{"compound": "skutterudite CeRu₄P₁₂", "method": "revPBE+D3", "ΔHf [eV atom⁻¹]": -0.82}
{"compound": "Bi2 O2 Se1", "space_group": "I4/mmm", "method": "BLYP", "V/N [Å³ per atom]": 20.3, "expt.": "volume = 18.49 Å³/atom (diffraction)"}
{"compound": "gamma-WO₃", "method": "HSE06 hybrid DFT", "ΔHf [eV atom⁻¹]": -2.12, "expt.": "formation enthalpy = -836.8 kJ/mol (298 K, summed from stepwise oxidation enthalpies)"}
{"compound": "C2 K2 Mg1 O6", "space_group": "R3̄m", "method": "HSE06+D3", "elastic constant C33 [GPa]": 67.7, "elastic constant C44 [GPa]": 10.7, "elastic constant C66 [GPa]": 64.3}
{"compound": "Mn₃Ta₂O₈ (manganese tantalum oxide)", "space_group": "I4₁/a", "method": "HSE06+D3", "remark": "D3 may have made this false; in its own antiferromagnetic order", "magnetic moment per atom [μB/atom]": 0.00}
{"compound": "CsBi₃Se₅ (cesium bismuth selenide)", "space_group": "Pnma", "method": "revPBE", "lattice parameter along the a axis [angstrom]": 23.789, "lattice constant b [angstrom]": 4.273, "c [angstrom]": 12.707, "expt.": "a = 22.74, b = 4.171, c = 12.472 Å (293 K, diffraction, on the paper's own axes)"}
{"compound": "YbCl2", "space_group": "Pbca", "method": "LAK", "ΔHf [eV atom⁻¹]": -2.69, "expt.": "formation enthalpy = -181.8 kcal/mol, or -2.628 eV/atom (298 K, second-law vapor pressure)"}
{"compound": "A15 V₃Ge", "space_group": "Pm3̄n", "method": "r2SCAN+D3", "ΔHf [eV atom⁻¹]": -0.41, "expt.": "formation enthalpy = -141.2 kJ/mol (cubic, 298 K)"}
{"compound": "LuCoC₂ (lutetium cobalt carbide)", "space_group": "Amm2", "method": "r2SCAN0", "magnetic moment per atom [μB/atom]": 0.21}
{"compound": "NaInSe2", "space_group": "R-3m", "method": "DFT (PBEsol)", "calculated minimum direct energy gap [eV]": 1.21}
{"compound": "Al2W3O12", "space_group": "Pbcn", "method": "r2SCANh", "lattice parameter along the a axis [angstrom]": 12.587, "lattice constant b [angstrom]": 9.055, "c [angstrom]": 9.139}
{"compound": "fluorite-type YH₂", "method": "DFT (PBE)", "ΔHf [eV atom⁻¹]": -0.71, "expt.": "formation enthalpy = -225 kJ/mol"}
{"compound": "pseudowollastonite-type SrSiO₃", "method": "PBE+D3", "calculated minimum direct energy gap [eV]": 4.79}
{"compound": "ilmenite NiTiO₃", "method": "HSE06 hybrid DFT", "calculated minimum direct energy gap [eV]": 4.41}
{"compound": "ZnSeO3", "space_group": "Pbca", "method": "PBE+D3", "V/N [Å³ per atom]": 13.6, "expt.": "volume = 13.40 Å³/atom (diffraction)"}
{"compound": "Ag2 K1 S4 Sb1", "space_group": "I4̄2m", "method": "rVV10", "V/N [Å³ per atom]": 25.7, "expt.": "volume = 25.01 Å³/atom (diffraction)"}
{"compound": "NbMn2", "space_group": "P63/mmc", "method": "vdW-DF-cx", "spin moment per Nb atom [μB]": 0.01, "spin moment per Mn atom [μB]": 0.57}
{"compound": "intermetallic ZrIrSn", "space_group": "P6̄2c", "method": "HSEsol", "lattice parameter along the a axis [angstrom]": 7.279, "c [angstrom]": 7.288, "expt.": "a = 7.321, c = 7.322 Å (single crystal, single-crystal X-ray diffraction)"}
{"compound": "NbSe₃ (niobium selenide)", "space_group": "P2₁/m", "method": "DFT (PBE)", "V/N [Å³ per atom]": 23.7, "expt.": "volume = 21.24 Å³/atom (diffraction)"}
{"compound": "La3Ni", "space_group": "Pnma", "method": "DFT (PBEsol)", "magnetic moment per atom [μB/atom]": 0.00}
{"compound": "intermetallic HoIr", "space_group": "Pm3̄m", "method": "BEEF-vdW", "remark": "4f moments left out", "magnetic moment per atom [μB/atom]": 0.00}
{"compound": "intermetallic CeNi₂Al₃", "space_group": "P6/mmm", "method": "r2SCAN+D4", "P-wave velocity [km/s]": 6.16, "transverse elastic wave velocity [km/s]": 3.68, "θ_Debye [K]": 481}
{"compound": "CuMnO₂ (copper manganese oxide)", "space_group": "C2/m", "method": "optB86b-vdW, Reuss's bound, as under hydrostatic pressure", "B0 [GPa]": 99, "expt.": "bulk modulus = 116 GPa (monoclinic distorted delafossite, powder, synchrotron XRD in diamond anvil cell)"}
{"compound": "MnB₄ (manganese boride)", "space_group": "P2₁/c", "method": "HSEsol", "B0 [GPa]": 301, "expt.": "bulk modulus = 254 GPa (monoclinic, Peierls-distorted, synchrotron powder X-ray diffraction in diamond anvil cell)"}